Computed values

We ran DFT-LDA on Heusler ScAg2In and found that its density of states within about 0.2 eV of the Fermi level is 0.375 states/eV per atom and its mean Fermi velocity is 6.308 10⁵ m/s.
When V3Sn [Pm-3n] (on the lattice of Nb3Sn) is calculated with r2SCAN meta-GGA, the density of states within about 0.2 eV of the Fermi level is 1.407 states/eV per atom.
When Pt2Cu [P-3m1, no. 164] (using the Al2Cu cell parameters) is calculated with GGA-PBE, the density of states within about 0.2 eV of the Fermi level is 1.231 states/eV per atom and the mean Fermi velocity is 3.770 10⁵ m/s.
When molybdenum [Im-3m, no. 229] ((001)-plane biaxial strain: +1.6%) is calculated with GGA-PBEsol, the density of states within about 0.2 eV of the Fermi level is 0.632 states/eV per atom, the mean Fermi velocity is 7.784 10⁵ m/s, the Drude plasma energy (mean over directions) is 8.575 eV, the Drude plasma energy (in the basal plane) is 8.519 eV, the Drude plasma energy (along c) is 8.684 eV and the resistivity times mean free path, ρλ (mean over directions) is 6.054 10⁻¹⁶ Ω m². In the lab, Mo (Im-3m) shows a product of resistivity and mean free path of 6.2 10⁻¹⁶ Ω m² (film, 295 K, by Fuchs' model, Fuchs-Sondheimer fit of resistivity against thickness). In the lab, unstrained Mo (Im-3m) shows a plasma energy of 5.78 eV (from infrared Drude fit, optical) and a plasma energy of 7.2 eV (295 K, Drude fit).
We ran DFT-LDA on purple plague (AuAl2) [Fm-3m] (+1% biaxial strain in the (001) plane) and found that its density of states within about 0.2 eV of the Fermi level is 0.301 states/eV per atom, its mean Fermi velocity is 10.80 10⁵ m/s, its energy relative to the unstrained cell is 1.425 meV/atom and its mean in-plane stress, positive in tension is 1.347 GPa.
We ran GGA-PBEsol on InBNAs [R3m, no. 160] and found that its density of states within about 0.2 eV of the Fermi level is 0.043 states/eV per atom, its shear modulus (Hill average) is 65.97 GPa, its Young's modulus (Hill average) is 167.5 GPa, its elastic constant C11 is 225.3 GPa, its elastic constant C12 is 66.60 GPa and its elastic constant C13 is 54.18 GPa.
We ran rSCAN on TaNbC2 [P4/mmm, no. 123] and found that its density of states within about 0.2 eV of the Fermi level is 0.314 states/eV per atom and its mean Fermi velocity is 9.051 10⁵ m/s.
We ran SCAN on NbVB [P3m1, no. 156] and found that its density of states within about 0.2 eV of the Fermi level is 0.678 states/eV per atom and its mean Fermi velocity is 3.608 10⁵ m/s.
When diniobium carbide [P-3m1, no. 164] (under an applied pressure of 6 GPa) is calculated with r2SCAN meta-GGA, the density of states within about 0.2 eV of the Fermi level is 0.344 states/eV per atom, the mean Fermi velocity is 3.466 10⁵ m/s, the Drude plasma energy (mean over directions) is 3.220 eV, the Drude plasma energy (in the basal plane) is 3.125 eV, the Drude plasma energy (along c) is 3.403 eV and the resistivity times mean free path, ρλ (mean over directions) is 24.44 10⁻¹⁶ Ω m².
When VSi3 [I4/mmm] is calculated with GGA-PBEsol, the density of states within about 0.2 eV of the Fermi level is 0.763 states/eV per atom.
We ran r2SCAN meta-GGA on AlB2-type vanadium diboride [P6/mmm, no. 191] (uniaxial strain ε = +0.75% along [11-20]) and found that its density of states within about 0.2 eV of the Fermi level is 0.381 states/eV per atom, its mean Fermi velocity is 5.093 10⁵ m/s, its Drude plasma energy (mean over directions) is 6.153 eV, its resistivity times mean free path, ρλ (mean over directions) is 7.235 10⁻¹⁶ Ω m², its energy relative to the unstrained cell is 0.901 meV/atom and its uniaxial stress, positive in tension is 4.922 GPa.
We ran GGA-PBE on YPd2Si2 [I4/mmm, no. 139] and found that its density of states within about 0.2 eV of the Fermi level is 0.496 states/eV per atom.
When LaNi2Si2 [I4/mmm, no. 139] is calculated with PBE+SOC, the density of states within about 0.2 eV of the Fermi level is 0.765 states/eV per atom.
When rutile-type iridium oxide is calculated with DFT-LDA, the density of states within about 0.2 eV of the Fermi level is 0.491 states/eV per atom.
We ran MS2 on B1 zirconium nitride (under an applied pressure of 10 GPa) and found that its density of states within about 0.2 eV of the Fermi level is 0.311 states/eV per atom and its mean Fermi velocity is 10.74 10⁵ m/s.
We ran r2SCAN+D3(BJ)-ATM on AgCu2In [P-6m2, no. 187] and found that its density of states within about 0.2 eV of the Fermi level is 0.326 states/eV per atom.
We ran optB88-vdW on Hf2VCN2 [P3m1] and found that its density of states within about 0.2 eV of the Fermi level is 0.387 states/eV per atom.
We ran r2SCAN meta-GGA on vanadium nitride [P-6m2, no. 187] (using the TaN cell parameters) (remark: doubtful) and found that its density of states within about 0.2 eV of the Fermi level is 0.150 states/eV per atom.
When TaCu2Ga [Fm-3m, no. 225] is calculated with GGA-PBEsol (remark: doubtful), the density of states within about 0.2 eV of the Fermi level is 0.490 states/eV per atom.
We ran GGA-PBEsol on rock-salt TiN [Fm-3m] (at 7.5 GPa) and found that its density of states within about 0.2 eV of the Fermi level is 0.390 states/eV per atom, its mean Fermi velocity is 7.504 10⁵ m/s, its shear modulus (Hill average) is 218.0 GPa, its Young's modulus (Hill average) is 536.9 GPa, its elastic constant C11 is 724.5 GPa and its elastic constant C12 is 138.1 GPa. In experiments on TiN (Fm-3m) at ambient pressure, the shear modulus is 173 GPa (Brillouin scattering) and the Young's modulus is 350 GPa. In experiments on TiN (cubic, Fm-3m) at ambient pressure, the C11 is 625 GPa and the C12 is 165 GPa.
When MgNi2Sn [Fm-3m] is calculated with DFT-LDA, the density of states within about 0.2 eV of the Fermi level is 0.466 states/eV per atom, the mean Fermi velocity is 6.837 10⁵ m/s, the shear modulus (Hill average) is 56.97 GPa, the Young's modulus (Hill average) is 150.9 GPa, the elastic constant C11 is 179.0 GPa and the elastic constant C12 is 125.3 GPa.
We ran r2SCAN meta-GGA on AlB2-type lutetium diboride and found that its density of states within about 0.2 eV of the Fermi level is 0.261 states/eV per atom, its mean Fermi velocity is 7.282 10⁵ m/s, its shear modulus (Hill average) is 183.1 GPa, its Young's modulus (Hill average) is 411.6 GPa, its elastic constant C11 is 442.3 GPa and its elastic constant C12 is 45.20 GPa.
When inverse perovskite Sc3InC is calculated with GGA-PBE (remark: doubtful), the density of states within about 0.2 eV of the Fermi level is 0.150 states/eV per atom.
We ran r2SCAN meta-GGA on ZrCu2Zn [Fm-3m, no. 225] and found that its density of states within about 0.2 eV of the Fermi level is 0.323 states/eV per atom and its mean Fermi velocity is 5.888 10⁵ m/s.
When beta-Sn [I41/amd] (+1.6% biaxial strain in the (001) plane) is calculated with r2SCAN meta-GGA, the density of states within about 0.2 eV of the Fermi level is 0.453 states/eV per atom, the mean Fermi velocity is 13.39 10⁵ m/s, the Drude plasma energy (mean over directions) is 9.016 eV, the Drude plasma energy (in the basal plane) is 9.288 eV, the Drude plasma energy (along c) is 8.445 eV and the resistivity times mean free path, ρλ (mean over directions) is 8.740 10⁻¹⁶ Ω m².
We ran GGA-PBE on cobalt(II) telluride [P6_3/mmc, no. 194] (using the RhTe cell parameters) and found that its density of states within about 0.2 eV of the Fermi level is 1.220 states/eV per atom, its mean Fermi velocity is 2.680 10⁵ m/s, its spin polarisation near the Fermi level is -47.85 % and its largest spin moment on one atom is 1.177 μB.
We ran SCAN on MoWC2 [R-3m] and found that its density of states within about 0.2 eV of the Fermi level is 0.553 states/eV per atom and its mean Fermi velocity is 6.494 10⁵ m/s.
We ran DFT-LDA on rock-salt SiC [Fm-3m] and found that its density of states within about 0.2 eV of the Fermi level is 0.138 states/eV per atom.
We ran GGA-PBEsol on hafnium trialuminide [Pm-3m, no. 221] (using the HfIr3 cell parameters) and found that its density of states within about 0.2 eV of the Fermi level is 0.413 states/eV per atom.
We ran AM05 on epsilon-dititanium nitride [P4_2/mnm, no. 136] ((001)-plane biaxial strain: +2.4%) and found that its density of states within about 0.2 eV of the Fermi level is 0.484 states/eV per atom.
We ran GGA-PBE on lithium [Im-3m, no. 229] (under an applied pressure of 1 GPa) and found that its density of states within about 0.2 eV of the Fermi level is 0.472 states/eV per atom, its mean Fermi velocity is 8.349 10⁵ m/s, its Drude plasma energy (mean over directions) is 6.862 eV and its resistivity times mean free path, ρλ (mean over directions) is 9.042 10⁻¹⁶ Ω m². In experiments on Li (Im-3m) at ambient pressure, the plasma energy is 6.4 eV (Drude fit to optical data).
When IrAg [P-6m2, no. 187] is calculated with r2SCAN meta-GGA, the density of states within about 0.2 eV of the Fermi level is 1.047 states/eV per atom, the mean Fermi velocity is 3.467 10⁵ m/s, the Drude plasma energy (mean over directions) is 6.168 eV, the Drude plasma energy (in the basal plane) is 7.394 eV, the Drude plasma energy (along c) is 2.182 eV and the resistivity times mean free path, ρλ (mean over directions) is 8.732 10⁻¹⁶ Ω m².